DFT results

WS2 (tungsten sulfide), ultrathin sheet / DFT-LDA / in-plane ⟨Y_2D⟩ 153.4 N/m
Y6AlC2Pb (P4/mmm, no. 123), -3% biaxial (001) strain at constant perpendicular cell length / DFT-LDA / total DOS at the Fermi energy 0.302 states/eV per atom / strain energy 32.18 meV/atom / mean in-plane stress (negative in compression) -8.273 GPa
CdZnV2O7 (cadmium zinc vanadium oxide) (C2, no. 5), +2.25% (001) biaxial strain / DFT-LDA / theoretical smallest direct gap 2.465 eV
Hf5C3Si2 (C2/m, no. 12), external pressure of 3 GPa / r2SCAN meta-GGA / electronic density of states near the Fermi level (within about 0.2 eV) 0.274 states/eV per atom
BaSrHf2O6 (barium strontium hafnium oxide) (P4/mmm, no. 123) / DFT (PBEsol) / conduction-band effective mass 0.46 m_0
Nb2TaN3 (niobium tantalum nitride) (P-6m2, no. 187), constrained to the Nb2VN3 lattice / r2SCAN meta-GGA / electronic density of states near the Fermi level (within about 0.4 eV) 0.102 states/eV per atom
Hf3ZrO8 (P-42m), -0.5% uniaxial strain along [001] / PET-MAD-S 1.6 (machine-learned potential) / atomic volume 11.1 Å³ per atom
Cs4PbSnSe6 (cesium lead tin selenide) (Cm, no. 8) / DFT (PBE) / shortest Cs–neighbor distance in the first coordination shell 3.629 Å / maximum first-shell Cs–neighbour separation r_max 4.498 Å
Ga4Al2N3P3 (P3m1, no. 156) / SevenNet-l3i5 (machine-learned potential) / second-order elastic constant C44 45.07 GPa / polycrystalline Poisson's ratio ν (Hill average) 0.315 / empirical Vickers hardness estimate 6.097 GPa / polycrystalline longitudinal sound velocity 6.042 km/s / S-wave velocity of the polycrystalline material 3.138 km/s / θ_D from elastic constants 416.8 K
ZrSiO4 (P-4m2, no. 115) / r2SCAN meta-GGA / formation energy per atom -2.82 eV per atom; vs lab value: ZrSiO4 (zircon, I41/amd): formation enthalpy = -2033.4 kJ/mol (298 K)
NbW2Si6 (niobium tungsten silicide) (Fmmm, no. 69), under uniaxial strain of +2% in the [001] direction / DFT (PBE) / electronic density of states near the Fermi level (within about 0.2 eV) 0.271 states/eV per atom
Sn4Ge2SeTe5 (P3m1, no. 156), +1.5% (0001) biaxial strain / DFT (PBE) / atomic volume 30.9 Å³ per atom
SiGe (P63/mmc) / GFN1-xTB (tight binding) / electronic density of states near the Fermi level (within about 0.2 eV) 0.500 states/eV per atom / average Fermi velocity 6.370 10⁵ m/s / energy relative to the C2/m phase 377.1 meV/atom
vacancy-ordered double perovskite Cs2PdI6 / DFT (PBEsol) (remark: doubtful: the result may have an error that comes from the set-up or the analysis) / bulk elastic modulus 10 GPa
SnSi2 (Fm-3m) / r2SCAN meta-GGA / atomic volume 23.0 Å³ per atom
SnGe2Sb2Te6 (R3m, no. 160) / r2SCAN meta-GGA / theoretical band-gap energy 0.00 eV
β-quartz SiO2, -2% (10-10) biaxial strain / non-SCC DFTB (tight binding) / atomic volume 12.8 Å³ per atom; vs lab value: unstrained SiO2 (P6222): volume = 13.23 Å³/atom (diffraction)
zinc-blende BeS (F-43m) / DFT (PBEsol) / static k value 7.3
Ti5Cr2Pd21 intermetallic (P-3m1, no. 164) / DFT (PBE) / atomic volume 15.1 Å³ per atom
PbSnO2 (lead tin oxide), ultrathin sheet, uniaxial Δa/a_0 = +1.5%, with a the shortest lattice vector / HSE06 hybrid DFT / theoretical band-gap energy 3.32 eV
MnFe2Pd2Ni7 intermetallic (Pmm2, no. 25), under uniaxial strain of +1.6% in the [010] direction / TPSS / net spin moment 1.25 Bohr magnetons per atom
NiCu intermetallic (Pmmn, no. 59) / DFT (PBE) (remark: doubtful) / electronic density of states near the Fermi level (within about 0.4 eV) 0.967 states/eV per atom / spin polarization around the Fermi energy -27.29 %
Ce2Ru3Pt3B4 (P6/mmm) / DFT (PBEsol) / theoretical band-gap energy 0.00 eV
wurtzite MgS (P63mc) / HSE03 / theoretical band-gap energy 4.32 eV